Calculated properties

At the LDA level, BaIr2Ni (R3m) shows a mean atomic volume of 21.1 Å³ per atom.
At the HISS level, RaO (radium oxide) (P63/mmc) shows a theoretical band gap E_g of 4.02 eV.
At the PBEsol level, BaAu2Ni (R-3m) shows an electrical resistivity at 300 K of 16.3 uOhm cm.
At the PBEsol level, Li2HgSe (Fm-3m) shows a K_0 of 38 GPa.
At the PBEsol level, InMoO4F (C2/m) (+3% uniaxial strain along [001]) shows a softest optical mode frequency at q = 0 (negative if unstable) of 23.80 cm⁻¹, an average electronic part of the relative permittivity of 3.003 and a n_∞ (orientational average) of 1.733.
According to MVS, MnCoPtNi (Pmmm) (ε_biax = +0.75% in the (001) plane) has a theoretical band gap E_g of 0.00 eV.
At the PBEsol level, ordered Sr0.5Ca0.5SnS2 (P2/m) shows a mean atomic volume of 24.5 Å³ per atom.
Measurements on unstrained PbO2 (P42/mnm) find a highest zone-centre phonon of 653 cm⁻¹ (Raman). According to PBEsol, PbO2 (lead dioxide) (C2/m) (uniaxially strained by +1% along [010]) (remark: without LO-TO splitting) has a top zone-centre optical mode of 607 cm⁻¹.
At the LDA level, Ta6CN5 (R32) shows a formation energy of -1.60 eV per atom.
At the WC level, SrAgSi (P63/mmc) shows a density of states N(E) averaged over approximately E_F ± 0.2 eV of 0.967 states/eV per atom.
At the r2SCAN level, Na3TeF (Pm-3m) (ε_biax = -0.8% in the (001) plane) shows a total energy per atom referenced to zero strain of 0.610 meV atom⁻¹ and a mean in-plane normal stress in the tension-positive convention of -0.613 GPa.
According to MS-B86bl, Ag2SnSe3 (Imm2) has a mean atomic volume of 28.2 Å³ per atom.
According to PET-OMat-S (machine-learned potential), VNi2Al3 (P4/mmm) has a VRH shear modulus G of 74.19 GPa, a Young's modulus E in the Hill approximation of 191.2 GPa, a C11 of 234.0 GPa, a C12 of 88.47 GPa, a C13 of 133.2 GPa and a C33 of 179.3 GPa.
According to optB86b-vdW, Sn4AsSbBr2 (P2/m) has a mean atomic volume of 29.9 Å³ per atom.
At the PBEsol level, VRuBi (F-43m) shows a Voigt-Reuss-Hill Poisson ratio ν_VRH of 0.425, a longitudinal sound speed in the polycrystalline material of 4.267 km/s, a transverse wave speed c_T in a polycrystalline solid of 1.541 km/s and an elastic Debye temperature θ_D of 195.5 K.
At the PBEsol level, Sb2SO6 (C2/c) (remark: doubtful: two programs disagree under PBEsol) shows a mean atomic volume of 13.4 Å³ per atom.